{"compound": "LiCoNbSe4", "space_group": "R3m, no. 160", "method": "r2SCAN", "theoretical Eg [eV]": 0.00}
{"compound": "r-BN", "space_group": "R3m, no. 160", "method": "DD-r2SCANH", "theoretical Eg [eV]": 6.77, "experiment": "optical gap = 5.95 eV (3-layer polytype, 8 K, micro-photoluminescence)"}
{"compound": "BPO4", "space_group": "P-43n, no. 218", "method": "r2SCAN+rVV10", "theoretical Eg [eV]": 7.60}
{"compound": "Li2Au", "space_group": "Fm-3m, no. 225", "method": "r2SCAN", "theoretical Eg [eV]": 0.00}
{"compound": "VNi4P16", "space_group": "C2/c, no. 15", "method": "r2SCAN", "theoretical Eg [eV]": 0.00}
{"compound": "NaNO3", "space_group": "R32", "method": "HSE06", "theoretical Eg [eV]": 4.97}
{"compound": "RbLaTiO4", "space_group": "P4/nmm", "method": "HSE06", "theoretical Eg [eV]": 4.06}
{"compound": "PbGe2S3", "space_group": "P21/c", "method": "DD-RSH-CAM with spin-orbit coupling", "theoretical Eg [eV]": 1.69}